Computed values

GGA-PBEsol predicts that ScTiN₂ (space group R3̄m) has a modulus of rigidity of 193 GPa and a Young's modulus E of 463 GPa.
r2SCAN meta-GGA gives BiRuTe (space group P2₁/c) an atomic volume of 24 Å³/atom.
r2SCAN meta-GGA gives Ca₃TlN (space group Pm3̄m) a K_0 of 53 GPa.
r2SCAN meta-GGA predicts that Cu₃Mg₂AsO₆ (space group R3̄c) has a crystallographic density D_x of 5.18 g/cm3, a formation energy ΔE_cp relative to the most competing phases of 8 meV atom⁻¹ and an E_coh per atom of 4.56 eV per atom.
r2SCAN meta-GGA gives BaGa2O4 (space group P63) an enthalpy of formation of -2.4 eV per atom.
G0W0 from r²SCAN gives Sc₂OsRh (space group Fm3̄m) an inelastic lifetime τ of 2 eV electrons in the G0W0 approximation of 11.9 fs, an inelastic mean free path (IMFP) of 2 eV electrons from G₀W₀ of 5.5 nm, an inelastic mean free path (IMFP) of 5 eV electrons from G₀W₀ of 1.0 nm, an inelastic lifetime τ of 2 eV holes in the G0W0 approximation of 6.3 fs and a hot-hole inelastic mean free path λ_h at 2 eV from one-shot GW of 1.8 nm.
r2SCAN meta-GGA gives Mn₂GaGe (space group I4mm) an enthalpy of formation of -0.1 eV per atom.
r2SCAN meta-GGA predicts that the (021) surface plane of BaBS₃ (space group P2₁/c) has a γ_surf of 0.3 J/m^2.
r²SCAN+U, at 300 K with vibrations gives Ba3NiTa2O9 (space group P-3m1) a r2SCAN+U volume at 300 K including vibrational effects of 13.76 Å³/atom. When Ba3NiTa2O9 (P-3m1) is measured, the volume is 13.53 Å³/atom (diffraction).
r²SCANh gives HgZn₂Se₃ (space group Cc) an atomic volume of 25 Å³/atom.
at 10600 nm, r²SCAN carried to HSE06's gap by Miller's rule predicts that chalcopyrite InGaP₂ (space group I4̄2d) (wavelength: 10600) has a highest phase-matchable effective SHG coefficient at 10600 nm of 0.00 pm/V, a NLO FOM d²/n³ (phase-matched, 10600 nm) of 0.00 pm²/V², a powder d_eff (λ = 10600 nm) of 36.44 pm/V and a largest nonlinear optical coefficient d at 10600 nm with all waves polarised in the same direction of 49.79 pm/V.
full matrix elements in PBEsol, on HSE06's bands gives tin disulfide (space group R3̄m) (remark: not converged) a μ_e from full e–ph matrix elements of 98 cm²/(V s).
r2SCAN meta-GGA gives Ce2FeO5 (space group Pnma) a modulus of rigidity of 55 GPa and a Young's modulus E of 147 GPa.
r²SCAN+rVV10 with the gap of HSE06, with independent particles gives stannite Cu₂CdSnTe₄ an optical constant k of the film at 193 nm of 2.22, a film refractive index at 193 nm of 1.93 and a film thickness required to reach an optical density of 3 at 193 nm of 48 nm.
r²SCAN, from the optical spectrum gives Zr5Rh2 (space group C2/c) a plasma frequency of the conduction electrons of 1.89 eV.
Boltzmann equation in r²SCAN predicts that Sc₂GaTe (space group Cmcm) has a ratio of coherence conductivity κ_c to total lattice thermal conductivity κ_L at 300 K (BTE with the r2SCAN functional) of 1.66 % and an average phonon broadening relative to mode frequency at 300 K from the BTE with the r2SCAN functional of 0.94 %.
r²SCAN, with independent particles gives Ba2IrO3 (space group Immm) an optical constant k of the film at 193 nm of 0.68, a film refractive index at 193 nm of 2.45 and a film thickness required to reach an optical density of 3 at 193 nm of 151 nm.
r²SCAN+U predicts that Mn₃Cr₂Si₃O₁₂ garnet has a crystallographic density D_x of 4.43 g/cm3 and a formation energy ΔE_cp relative to the most competing phases of 14 meV atom⁻¹.
r2SCAN meta-GGA predicts that Y4Mg3Sn (space group Im-3m) has a net spin moment of 0.0 μ_B/atom.
r2SCAN meta-GGA gives the (011̄2) surface plane of TlZn₃GaO₆ (space group R3m) (remark: may be polar) a γ_surf of 1.1 J/m^2.
r2SCAN meta-GGA gives the (110) surface plane of CaZn₂O₃ (space group Immm) a γ_surf of 1.1 J/m^2.
r2SCAN meta-GGA gives Hf₃PdC (space group Cmcm) a crystallographic density D_x of 12.82 g/cm3, a formation energy ΔE_cp relative to the most competing phases of -5 meV atom⁻¹, an E_coh per atom of 6.97 eV per atom and a density of states at the Fermi level of 0.54 per eV per atom.
Boltzmann equation in r²SCAN+U, with Mg's mass set to 50.9 predicts that CsMgVF₆ (space group Imma) (temperature: 300, mass of: Mg, mass: 50.9) (remark: without scattering by spins) has a directionally averaged κ_L at 300 K from the r2SCAN+U phonon BTE with one element's mass altered of 1.50 W m-1 K-1, a phonon thermal conductivity κ_ph in the best heat-conducting direction at 300 K with the mass of one atomic species altered (Boltzmann transport, r2SCAN with a Hubbard U correction) of 1.56 W m-1 K-1, a κ_lat along the lowest-conductivity axis (T = 300 K, BTE, r²SCAN+U, mass of one atomic species changed) of 1.43 W m-1 K-1, a lattice thermal conductivity anisotropy ratio κ_max/κ_min at 300 K (BTE, r2SCAN+U, one element's mass changed) of 1.10, a directionally averaged lattice thermal conductivity of the isotopically pure crystal at 300 K from the Boltzmann transport equation using r²SCAN+U, with an altered atomic mass for one element of 1.51 W m-1 K-1 and a κ_L along a at 300 K (r2SCAN+U BTE, one element's mass changed) of 1.52 W m-1 K-1.
PBEsol, for the best-conducting or the mean polarisation predicts that Tm3Sb (space group P42/n) (wavelength: 633, thickness: 10) (remark: above a zero of ε1 at 2.39 eV that is too damped to count) has a lowest plasmon energy (best-conducting or mean polarization) of 14.25 eV.